Simulation summary

Q: What does the study of adsorption in BEEF-vdW (on RPBE's structures) give for a LiPt<sub>4</sub>Sn<sub>7</sub>(111) slab (space group No. 215) (slab: large)?
A: The BEEF-vdW ensemble uncertainty in the O adsorption energy is 0.63 eV, the BEEF-vdW ensemble spread in ΔE<sub>ads</sub>(CO) is 0.14 eV and the σ<sub>BEEF</sub>-vdW(ΔE<sub>ads</sub>(O) − ΔE<sub>ads</sub>(CO)) is 0.70 eV.

Task: estimate the DFT-r2SCAN result for Hf<sub>5</sub>Mo<sub>3</sub>O<sub>19</sub> (space group No. 2).
Answer: cell volume per atom 12 A^3/atom

Q: What does HSE06+D3 give for LuGeSe<sub>3</sub> (space group No. 163)?
A: The calculated electronic band gap is 2.0 eV.

Task: estimate the DFT-r2SCAN result for the (0001) surface of TlTiSbO6 (space group P312) (another cut) (remark: may be polar).
Answer: γ<sub>surf</sub> 1.5 J/m²

Q: What does DFT-HSE06 give for ZnTa<sub>2</sub>O<sub>6</sub> (zinc tantalate) (space group No. 136)?
A: The total magnetic moment per atom is 0.0 μB per atom.

Task: estimate the DFT-r2SCAN result for Li2Cu2SiTe4 (space group Pnma).
Answer: cell volume per atom 25 A^3/atom

Q: What does DFT-r2SCAN give for a neutral S vacancy in NaY2PS2 (space group P-3m1)?
A: The vacancy-induced Δμ<sub>tot</sub> is 1.01 μB.

Task: estimate the DFT-HSE06 result for CaZn(CO<sub>3</sub>)<sub>2</sub> (space group No. 118).
Answer: calculated min. direct gap 5.79 eV

Task: estimate the DFT-r2SCAN result for Nb<sub>3</sub>N<sub>5</sub> (space group No. 63).
Answer: mean linear thermal expansion coefficient at 300 K within the full quasi-harmonic approximation (r2SCAN) 5.5 ppm/°C and r²SCAN fraction of the positive part of CTE(300 K) compensated by modes with γ<sub>i</sub> < 0 10 %

Task: estimate the optB86b-vdW result for tetragonal lead monoxide.
Answer: interlayer sliding barrier 9.55 meV/Å² and sliding energy barrier (higher value if there are two interlayer gaps) 9.55 meV/Å²

Q: What does DFT-r2SCAN give for Cs<sub>2</sub>P<sub>2</sub>S<sub>6</sub> (space group No. 71)?
A: The cell volume per atom is 32 A^3/atom.

Task: estimate the r2SCAN+rVV10 result for Cs<sub>2</sub>Sr<sub>3</sub>Ti<sub>4</sub>O<sub>11</sub>F<sub>2</sub> (space group No. 42).
Answer: ρ 5.05 g/cc, energy relative to the most stable decomposition products 66 meV per atom and cohesion energy 6.07 eV atom⁻¹

Task: estimate the r2SCAN+U result for BaLa2O4 (space group R-3m).
Answer: formation energy from the elements -3.5 eV atom⁻¹

Q: What does B3LYP give for stannite CZGS?
A: The total magnetic moment per atom is 0.0 μB per atom.

Task: estimate the r2SCAN+rVV10 result for GaGeSb (space group P-3m1).
Answer: cell volume per atom 27 A^3/atom

Task: estimate the DFT-r2SCAN result for ZnSnF<sub>6</sub> (zinc hexafluorostannate) (space group No. 148).
Answer: elastic shear modulus 28 GPa and Young modulus 61 GPa

Q: What does r2SCAN+rVV10 give for HfSnSeS<sub>2</sub> (space group No. 62)?
A: The ρ is 5.96 g/cc, the energy relative to the most stable decomposition products is 20 meV per atom and the cohesion energy is 5.05 eV atom⁻¹.

Task: estimate the DFT-r2SCAN result for Na<sub>3</sub>CrO<sub>4</sub> (space group No. 111).
Answer: cell volume per atom 14 A^3/atom

Task: estimate the DFT-r2SCAN result for a TiTaFeCoAs<sub>2</sub>(10-1) slab (space group No. 11).
Answer: γ<sub>surf</sub> 1.9 J/m²

As measured, NbO (Pm-3m) has a formation enthalpy of -408.78 kJ/mol (298 K).
Q: What does DFT-r2SCAN give for NbO (niobium monoxide) (space group No. 221)?
A: The formation energy from the elements is -2.2 eV atom⁻¹.

Task: estimate the DFT-HSE06 result for LiGeSeS (space group P-1).
Answer: calculated min. direct gap 2.44 eV, bandgap calculated with spin–orbit coupling (SOC) 2.42 eV, ρ 3.44 g/cc and energy relative to the most stable decomposition products 28 meV per atom

Task: estimate the the study of a defect (r2SCAN+rVV10, against HSE06's band edges) result for Na on Ca's site in CaAgSCl (space group Pnma).
Answer: defect formation energy at mid-gap under the most favorable growth conditions -0.15 eV

Q: What does DFT-r2SCAN give for Cu<sub>3</sub>Mg<sub>2</sub>TaO<sub>6</sub> (space group No. 193)?
A: The total magnetic moment per atom is 0.0 μB per atom.

Measurements on CuAlBr4 (P-42c) find an optical gap of 4.39 eV (powder, diffuse reflectance onset).
Q: What does DFT-HSE06 give for CuAlBr<sub>4</sub> (copper(I) tetrabromoaluminate) (space group No. 62)?
A: The calculated electronic band gap is 4.0 eV.